Calculated properties

PET-OMat-S (machine-learned potential) gives hunchunite (Au2Pb) ((001) biaxial strain, ε = +2%) (remark: without LO-TO splitting) a highest phonon wavenumber at q = 0 (without LO–TO splitting) of 167 cm-1.
PBE gives PtCo2Al6 (space group P4/mmm) (pressurized to 6 GPa) an electronic density of states near the Fermi level (within about 0.2 eV) of 0.493 states/eV per atom.
PBEsol gives BaSrFeBiO6 (space group F-43m) ((001) biaxial strain, ε = +3.6%) (remark: not the ground state) a magnetic moment of 0.30 μ_B/atom.
PBE predicts that H2InFeO4 (space group Pm) (remark: not the ground state) has a max. atomic spin moment ms of 4.020 μ_B.
LDA gives 2H-AlN (under uniaxial strain of +1% in the [11-20] direction) (remark: without LO-TO splitting) a highest phonon wavenumber at q = 0 (without LO–TO splitting) of 730 cm-1. When AlN (F-43m) is measured, the highest zone-centre phonon is 646 cm⁻¹ (film, infrared spectroscopic ellipsometry).
HSE06 predicts that MgLa2TiO6 (space group P2_1/c) has a calculated VBM–CBM gap of 4.83 eV.
PET-OMat-S (machine-learned potential) predicts that InTl2GaSe4 (space group P2/m) has a volume of 26.9 Å^3/atom.
PET-OMat-S (machine-learned potential) predicts that HfZr2TiO8 (space group C222) (under uniaxial strain of +1.6% in the [001] direction) has a strain energy Es of 1.466 meV atom⁻¹ and a σ_uniaxial (tensile > 0) of 2.095 GPa.
r²SCAN gives ordered Ta0.25Nb0.75W (space group Cmmm) (strained +2.25% in shear between [001] and [010]) a mean NN distance of 2.751 angstrom, a shortest Ta–neighbor distance in the first coordination shell of 2.795 angstrom and a first-shell Ta bond distance (max.) of 3.368 angstrom.
PBEsol predicts that zincblende ZnSe (space group F-43m) (under uniaxial strain of -1.2% in the [110] direction) has a volume of 22.3 Å^3/atom. In the lab, unstrained ZnSe (F-43m) shows a volume of 22.76 Å³/atom (diffraction).
PBEsol gives AgCuCoSn (space group F-43m) a volume of 14.6 Å^3/atom.
PBEsol gives SnWO5 (space group I4mm) (pressurized to 8 GPa) a calculated VBM–CBM gap of 2.16 eV.
CHGNet 0.3.0 (machine-learned potential) predicts that CuPt (space group P4/mmm) (pressurized to 3 GPa) has a volume of 13.7 Å^3/atom.
HSE06 gives CoSO4 (space group Cmcm) (at 4.5 GPa) a magnetic moment of 0.50 μ_B/atom.
PBEsol predicts that Ti3IrSi4 (space group Pm) (under uniaxial strain of -1% in the [001] direction) has an electronic density of states near the Fermi level (within about 0.2 eV) of 0.549 states/eV per atom, a strain energy Es of 0.572 meV atom⁻¹ and a σ_uniaxial (tensile > 0) of -1.280 GPa.
PW91 predicts that Ti2InC (space group P63/mmc) (at 6 GPa) has an electronic density of states near the Fermi level (within about 0.2 eV) of 0.316 states/eV per atom.